Simulation summary

When unstrained AgAlO2 (3-layer polytype, R-3m) is measured, the highest zone-centre phonon is 711 cm⁻¹ (powder, Raman). delafossite silver aluminum oxide (R-3m, No. 166) (shear strain of +1.5% between the [0001] and [11-20] directions) was studied in GGA-PBEsol (remark: without LO-TO splitting), where its highest phonon wavenumber at q = 0 (without LO–TO splitting) equals 693 1/cm.
Within GGA-PBEsol, Cs3NaW2O8 (P-3m1) is found to have a mean electronic dielectric constant ε∞ of 2.867, a long-wavelength index of refraction (isotropic average) of 1.693 and an optical birefringence (extraordinary minus ordinary) of 0.041.
Within r²SCAN, velikite (Cu2HgSnS4) (-1% [110] uniaxial strain) is found to have a mean ε_trans of 0.335 %.
Within r²SCAN, Sc2Ru3Ni (R-3m, No. 166) is found to have a bulk resistivity × MFP, c direction of 71.29 10⁻¹⁶ Ω m².
Within MACE-MPA-0 (machine-learned potential), GaAlBP3 (Imm2, No. 44) is found to have a formation energy per atom of -0.27 eV/atom.
CoPtF6 (R-3) (+1.6% biaxial strain in the (10-10) plane) was studied in r²SCAN (remark: without LO-TO splitting), where its highest phonon wavenumber at q = 0 (without LO–TO splitting) equals 555 1/cm.
CoBi2O6 (P-31m) (+0.8% uniaxial strain along [0001]) was studied in SevenNet-l3i5 (machine-learned potential), where its lowest zone-center optical phonon frequency (negative if imaginary) equals 39.43 1/cm.
Within GGA-PBEsol, NbW4Mo (P-1, No. 2) is found to have a DOS within ~0.4 eV of EF of 0.430 states/eV per atom.
Within Stillinger-Weber (force field), Cd2SSe (P-4m2) (+4.5% biaxial strain in the (110) plane, other dimensions held) is found to have a strain energy of 41.30 meV atom⁻¹ and a mean in-plane stress (negative in compression) of 5.176 GPa.
ZrTi2Pd3Zn6 (Imm2, No. 44) was studied in r²SCAN, where its average volume per atom equals 15.0 Å³ per atom.
YIrH6 (R-3m, No. 166) was studied in HSE, where its formation energy per atom equals -0.56 eV/atom.
Within r²SCAN, CsIrO2 (P-3m1) is found to have a static εr of 13.8.
Ga2ZnGeO6 (R3) was studied in SevenNet-0 (machine-learned potential) (remark: without LO-TO splitting), where its highest phonon wavenumber at q = 0 (without LO–TO splitting) equals 656 1/cm.
Within PBEsol+D3(BJ), H2InI5 (P1, No. 1) is found to have a formation energy per atom of -0.72 eV/atom.
RhPt3 (I4/mmm, No. 139) was studied in r²SCAN, where its bulk resistivity × MFP, basal plane equals 3.657 10⁻¹⁶ Ω m² and its bulk resistivity × MFP, c direction equals 4.170 10⁻¹⁶ Ω m².
Within GGA-PBEsol, KGaSe2 (I4/mcm, No. 140) is found to have an elastic modulus C13 of 9.12 GPa, an elastic modulus C33 of 86.52 GPa, an elastic modulus C44 of 13.14 GPa, a VRH Poisson's ratio of 0.242, a longitudinal sound velocity vl (polycrystalline) of 3.295 km s⁻¹ and a polycrystalline shear wave velocity of 1.922 km s⁻¹.
AgScIrPt (F-43m, No. 216) was studied in r²SCAN, where its formation energy per atom equals -0.46 eV/atom.
AgHg2GaTe4 (I-42m) was studied in r²SCAN, where its average volume per atom equals 33.0 Å³ per atom.
Within GW (G0W0@HSE06), thortveitite-type dicalcium diarsenate is found to have a computed Eg^dir of 7.301 eV.
Within SOGGA, SrEuAu2P2 (Imm2, No. 44) (lattice fixed to that of SrCaAu2P2) is found to have a DOS within ~0.4 eV of EF of 1.326 states/eV per atom, a spin polarisation in the vicinity of the Fermi level of 87.59 % and a maximum local spin moment of 6.542 Bohr magnetons.
FeCu2Sn4 (I4/mmm) was studied in PET-OMat-S (machine-learned potential), where its average volume per atom equals 19.5 Å³ per atom.
Within r²SCAN+rVV10, monoclinic hafnium molybdate (C2/c, No. 15) ((001)-plane biaxial strain: +1%) is found to have an average volume per atom of 12.9 Å³ per atom.
In experiments on unstrained GdTaO4 (C2/c), the saturation moment per atom is 1.147 μB (powder, saturating magnetisation at 2 K and 9 T). GdTaO4 (gadolinium orthotantalate) (P2/c, No. 13) ((001)-plane biaxial strain: +2%) was studied in r²SCAN, where its net magnetization equals 1.17 μ_B/atom.
V4FeW3 (Im-3m) (+1.8% shear strain between [110] and [001]) was studied in GGA-PBEsol, where its DOS within ~0.2 eV of EF equals 0.541 states/eV per atom, its strain energy equals 1.078 meV atom⁻¹ and its σ_shear equals 1.514 GPa.
In3PSb2 (P3m1, No. 156) was studied in r²SCAN, where its formation energy per atom equals -0.23 eV/atom.
Within GGA-PBEsol, YScCu2Te4 (P2/m, No. 10) is found to have a G_VRH of 24.22 GPa, a Young's modulus E in the Hill approximation of 62.15 GPa, a VRH Poisson's ratio of 0.283, a longitudinal sound velocity vl (polycrystalline) of 3.606 km s⁻¹, a polycrystalline shear wave velocity of 1.983 km s⁻¹ and a Debye temperature from elastic wave velocities of 222.2 K.
Within GGA-PBEsol, Ca2PtAu (P4/mmm, No. 123) is found to have a bulk resistivity at room temperature of 11.1 uOhm cm.
Within GGA-PBEsol, Rb2PdF5 (P4/mmm, No. 123) is found to have a bulk modulus B of 23 GPa.
Within r²SCAN, HgZnSe2 (P-4m2) (at 1.5 GPa) is found to have an average volume per atom of 25.3 Å³ per atom.
NaAlSe2 (R-3m) was studied in r²SCAN, where its lattice constant a equals 3.749 Å, its c lattice constant equals 20.60 Å, its ρ_calc equals 4.131 g/cm³ and its avg. NN distance rNN equals 2.677 Å.
Within GGA-PBEsol, Zn3Ga (R-3m, No. 166) is found to have a formation energy per atom of 0.03 eV/atom.
Ba4N2HBr (R-3m, No. 166) ((0001)-plane biaxial strain: +1.5%) was studied in r²SCAN, where its lattice constant a equals 4.137 Å, its c lattice constant equals 43.97 Å, its ρ_calc equals 5.031 g/cm³, its avg. NN distance rNN equals 2.914 Å, its shortest Br nearest-neighbour distance equals 3.454 Å and its longest Br–X distance (X = first-shell neighbor) equals 3.454 Å.